DFT results

* Na2CdSnTe4 [I-42m]: hybrid DFT (HSE06) calculated band gap 1.07 eV
* Ag4AsO4Cl [#4]: r2SCAN+rVV10 calculated band gap 0.57 eV
* NH4Se3F [#2]: r2SCAN+D4 calculated band gap 1.81 eV
* NaAsS2 [#14]: hybrid DFT (HSE06) calculated band gap 2.06 eV; vs expt.: band gap = 2.23 eV